Electron mobility at 300 K, by material and method

TlInSe2 (I4/mcm). Calculations give 25 cm²/(V s) with AMSET without the carriers' screening of phonons (r2SCAN's bands fitted to HSE06's, with spin-orbit coupling). Experiment gives 225 cm²/(V s).

cinnabar (HgS). Calculations give 46.96 cm²/(V s) with PBEsol on HSE06 bands+SOC. Experiment gives 45 cm²/(V s) (cinnabar (α, hexagonal)) and 50 cm²/(V s) (cinnabar (trigonal)).

zinc-blende GaN. Calculations give 2072 cm²/(V s) with PBEsol on HSE06 bands+SOC. Experiment gives 760 cm²/(V s) (β, 300 K).

ZrS3 (P21/m). Calculations give 51.03 cm²/(V s) with PBEsol on HSE06 bands+SOC. Measurements give 10.3 cm²/(V s) (2.3e+16 carriers per cm³, 289 K, Hall mobility, Hall effect).

zinc-blende AlSb. Calculations give 344.1 cm²/(V s) with PBEsol on HSE06 bands+SOC. Experiment gives 200 cm²/(V s) (ZnS type) and 300 cm²/(V s) (295 K, Hall mobility).

zinc-blende AlP. Calculations give 523 cm²/(V s) with PBEsol on HSE06 bands+SOC. Measurements give 80 cm²/(V s) (zincblende, 300 K, high purity).

orthorhombic InS (Pnnm). Calculations give 189.1 cm²/(V s) with PBEsol on HSE06 bands+SOC. In the lab it is 50 cm²/(V s) (orthorhombic).

wurtzite AlN (P63mc). Calculations give 801.4 cm²/(V s) with PBEsol on HSE06 bands+SOC. Experiment gives 426 cm²/(V s) and 425 cm²/(V s).

sphalerite ZnSe. Calculations give 796.7 cm²/(V s) with PBEsol on HSE06 bands+SOC. Measurements give 540 cm²/(V s) (sphalerite, 298 K) and 600 cm²/(V s) (295 K).

C (Fd-3m). Calculations give 1857 cm²/(V s) with PBEsol on HSE06 bands+SOC. Measurements give 1800 cm²/(V s) (diamond, 298 K) and 1893 cm²/(V s) (diamond).

cubic CdSe (F-43m). Calculations give 751.3 cm²/(V s) with PBEsol on HSE06 bands+SOC. In the lab it is 500 cm²/(V s) (β, single crystal, 300 K, largest measured, nearly pure).

2H-WSe2 (P63/mmc). Calculations give 194.7 cm²/(V s) with PBEsol on HSE06 bands+SOC. Experiment gives 100 cm²/(V s).